Computed values

PBEsol on HSE06 bands+SOC run on Mg3NSb (space group Pm-3m, #221) finished: mean mobility of electrons over crystal directions at 300 K = 425.4 cm²/Vs, Tr(μh)/3 at T = 300 K = 226.7 cm²/Vs
PBEsol on HSE06 bands+SOC run on GeS2 (germanium disulfide) (space group P4_2/nmc, #137) finished: mean mobility of electrons over crystal directions at 300 K = 295.4 cm²/Vs, basal-plane electron mobility at 300 K = 287.2 cm²/Vs, μe along c at 300 K = 311.9 cm²/Vs, Tr(μh)/3 at T = 300 K = 10.29 cm²/Vs, μh,ab (300 K) = 15.38 cm²/Vs, c-axis μp at 300 K = 0.105 cm²/Vs
PBEsol on HSE06 bands+SOC run on zinc-blende BeS (space group F-43m), -1.5% biaxial strain in the (110) plane finished: mean mobility of electrons over crystal directions at 300 K = 637.6 cm²/Vs, electron mobility (strain-plane average, 300 K) = 531.9 cm²/Vs, μe at 300 K (⊥ strained plane) = 849.2 cm²/Vs, Tr(μh)/3 at T = 300 K = 204.8 cm²/Vs, average hole mobility in the strained plane at 300 K = 266.8 cm²/Vs, hole mobility perpendicular to the strained plane at 300 K = 80.91 cm²/Vs
PBEsol on HSE06 bands+SOC run on InSi2HS (space group P3m1, #156) (remark: doubtful) finished: mean mobility of electrons over crystal directions at 300 K = 304.9 cm²/Vs, basal-plane electron mobility at 300 K = 321.3 cm²/Vs
PBEsol on HSE06 bands+SOC run on ordered In0.25Al0.75N (space group P3m1, #156) finished: mean mobility of electrons over crystal directions at 300 K = 500.3 cm²/Vs, basal-plane electron mobility at 300 K = 513.2 cm²/Vs, μe along c at 300 K = 474.5 cm²/Vs, electron mobility (strain-plane average, 300 K) = 513.2 cm²/Vs, μe at 300 K (⊥ strained plane) = 474.5 cm²/Vs, Tr(μh)/3 at T = 300 K = 24.82 cm²/Vs
PBEsol on HSE06 bands+SOC run on ordered InSe0.5S0.5 (space group Cm, #8) finished: mean mobility of electrons over crystal directions at 300 K = 159.9 cm²/Vs, μn (∥ stress, 300 K) = 119.2 cm²/Vs, μn (⊥ stress, avg., 300 K) = 180.3 cm²/Vs, Tr(μh)/3 at T = 300 K = 104.8 cm²/Vs, hole mobility parallel to the applied stress at 300 K = 94.02 cm²/Vs, μp (⊥ stress, avg., 300 K) = 110.2 cm²/Vs
PBEsol on HSE06 bands+SOC run on LiTaPtHg (space group F-43m, #216) finished: mean mobility of electrons over crystal directions at 300 K = 20.61 cm²/Vs, Tr(μh)/3 at T = 300 K = 136.0 cm²/Vs
PBEsol on HSE06 bands+SOC run on YAlN2 (space group P3m1, #156), -3% uniaxial strain along [1-100] finished: mean mobility of electrons over crystal directions at 300 K = 367.1 cm²/Vs, μn (∥ stress, 300 K) = 386.8 cm²/Vs, μn (⊥ stress, avg., 300 K) = 357.2 cm²/Vs, Tr(μh)/3 at T = 300 K = 17.19 cm²/Vs, hole mobility parallel to the applied stress at 300 K = 20.75 cm²/Vs, μp (⊥ stress, avg., 300 K) = 15.41 cm²/Vs
PBEsol on HSE06 bands+SOC run on ordered Al0.25Sc0.25In0.5N (space group Cm, #8) finished: mean mobility of electrons over crystal directions at 300 K = 778.0 cm²/Vs, Tr(μh)/3 at T = 300 K = 64.63 cm²/Vs
PBEsol on HSE06 bands+SOC run on Y2S2Se (space group Immm, #71) finished: mean mobility of electrons over crystal directions at 300 K = 54.94 cm²/Vs, Tr(μh)/3 at T = 300 K = 28.98 cm²/Vs
PBEsol on HSE06 bands+SOC run on AgAlSe2 (space group P-4m2), -1.2% biaxial strain in the (001) plane finished: mean mobility of electrons over crystal directions at 300 K = 620.5 cm²/Vs, electron mobility (strain-plane average, 300 K) = 615.0 cm²/Vs, μe at 300 K (⊥ strained plane) = 631.5 cm²/Vs, Tr(μh)/3 at T = 300 K = 37.91 cm²/Vs, average hole mobility in the strained plane at 300 K = 36.98 cm²/Vs, hole mobility perpendicular to the strained plane at 300 K = 39.75 cm²/Vs
PBEsol on HSE06 bands+SOC run on Al2BP3 (space group I-4m2, #119) finished: mean mobility of electrons over crystal directions at 300 K = 509.9 cm²/Vs, basal-plane electron mobility at 300 K = 687.4 cm²/Vs, μe along c at 300 K = 155.1 cm²/Vs, Tr(μh)/3 at T = 300 K = 311.9 cm²/Vs, μh,ab (300 K) = 320.7 cm²/Vs, c-axis μp at 300 K = 294.2 cm²/Vs
PBEsol on HSE06 bands+SOC run on MgCdS2 (space group P-4m2) finished: mean mobility of electrons over crystal directions at 300 K = 249.0 cm²/Vs, basal-plane electron mobility at 300 K = 251.3 cm²/Vs, μe along c at 300 K = 244.4 cm²/Vs, Tr(μh)/3 at T = 300 K = 19.16 cm²/Vs, μh,ab (300 K) = 20.20 cm²/Vs, c-axis μp at 300 K = 17.09 cm²/Vs
PBEsol on HSE06 bands+SOC run on 2H-SiC (space group P63mc) finished: mean mobility of electrons over crystal directions at 300 K = 1703 cm²/Vs, μe along c at 300 K = 2309 cm²/Vs, μn (∥ stress, 300 K) = 2309 cm²/Vs, Tr(μh)/3 at T = 300 K = 141.0 cm²/Vs, μh,ab (300 K) = 148.3 cm²/Vs, c-axis μp at 300 K = 126.3 cm²/Vs; vs measured: SiC (4H, P63mc): electron mobility 1000 cm²/(V s) (bulk mobility), electron mobility 0.1 m²/(V s) (along c), hole mobility 120 cm²/(V s) (in the basal plane, 298 K), hole mobility 115 cm²/(V s) (along c, 298 K, light doping, 1e14 cm-3); SiC (6-layer polytype, P63mc): hole mobility 90 cm²/(V s) (300 K, handbook's upper value for pure samples)
PBEsol on HSE06 bands+SOC run on Ca2SSe (space group R-3m), +0.75% uniaxial strain along [0001] finished: mean mobility of electrons over crystal directions at 300 K = 69.54 cm²/Vs, μn (∥ stress, 300 K) = 69.20 cm²/Vs, μn (⊥ stress, avg., 300 K) = 69.71 cm²/Vs, Tr(μh)/3 at T = 300 K = 38.17 cm²/Vs, hole mobility parallel to the applied stress at 300 K = 24.82 cm²/Vs, μp (⊥ stress, avg., 300 K) = 44.85 cm²/Vs
PBEsol on HSE06 bands+SOC run on SrBePH (space group P3m1) finished: mean mobility of electrons over crystal directions at 300 K = 69.35 cm²/Vs, basal-plane electron mobility at 300 K = 80.50 cm²/Vs, μe along c at 300 K = 47.07 cm²/Vs, Tr(μh)/3 at T = 300 K = 85.02 cm²/Vs, μh,ab (300 K) = 90.70 cm²/Vs, c-axis μp at 300 K = 73.64 cm²/Vs
PBEsol on HSE06 bands+SOC run on tetragonal zirconium oxysulfide (space group P4/nmm, #129) finished: mean mobility of electrons over crystal directions at 300 K = 209.2 cm²/Vs, basal-plane electron mobility at 300 K = 237.1 cm²/Vs, μe along c at 300 K = 153.4 cm²/Vs, Tr(μh)/3 at T = 300 K = 114.5 cm²/Vs, μh,ab (300 K) = 134.2 cm²/Vs, c-axis μp at 300 K = 74.94 cm²/Vs
PBEsol on HSE06 bands+SOC run on SnSi2 (space group I4_1/amd, #141) (remark: doubtful) finished: mean mobility of electrons over crystal directions at 300 K = 1669 cm²/Vs, μe along c at 300 K = 1001 cm²/Vs, electron mobility (strain-plane average, 300 K) = 1502 cm²/Vs, c-axis μp at 300 K = 3984 cm²/Vs
PBEsol on HSE06 bands+SOC run on SrPH (space group R3m, #160) finished: mean mobility of electrons over crystal directions at 300 K = 66.02 cm²/Vs, basal-plane electron mobility at 300 K = 63.20 cm²/Vs, μe along c at 300 K = 71.65 cm²/Vs, Tr(μh)/3 at T = 300 K = 66.71 cm²/Vs, μh,ab (300 K) = 71.56 cm²/Vs, c-axis μp at 300 K = 57.02 cm²/Vs
PBEsol on HSE06 bands+SOC run on GaBP2 (space group P-4m2), at 4 GPa finished: mean mobility of electrons over crystal directions at 300 K = 1529 cm²/Vs, μe along c at 300 K = 2301 cm²/Vs, Tr(μh)/3 at T = 300 K = 856.4 cm²/Vs, μh,ab (300 K) = 797.4 cm²/Vs
PBEsol on HSE06 bands+SOC run on rutile tin dioxide (space group P4_2/mnm, #136), +1.5% shear strain between [001] and [110] finished: mean mobility of electrons over crystal directions at 300 K = 376.8 cm²/Vs; vs measured: unstrained SnO2 (rutile, P42/mnm): electron mobility 250 cm²/(V s)
PBEsol on HSE06 bands+SOC run on KMgP (space group P4/nmm) finished: mean mobility of electrons over crystal directions at 300 K = 221.6 cm²/Vs, basal-plane electron mobility at 300 K = 240.6 cm²/Vs, μe along c at 300 K = 183.8 cm²/Vs, Tr(μh)/3 at T = 300 K = 11.85 cm²/Vs, μh,ab (300 K) = 17.09 cm²/Vs, c-axis μp at 300 K = 1.388 cm²/Vs
PBEsol on HSE06 bands+SOC run on KBiS2 (potassium bismuth sulfide) (space group R3m, #160) finished: mean mobility of electrons over crystal directions at 300 K = 56.85 cm²/Vs, basal-plane electron mobility at 300 K = 76.88 cm²/Vs, μe along c at 300 K = 16.79 cm²/Vs
PBEsol on HSE06 bands+SOC run on MgZrIrAl (space group F-43m, #216) finished: mean mobility of electrons over crystal directions at 300 K = 28.99 cm²/Vs, Tr(μh)/3 at T = 300 K = 76.27 cm²/Vs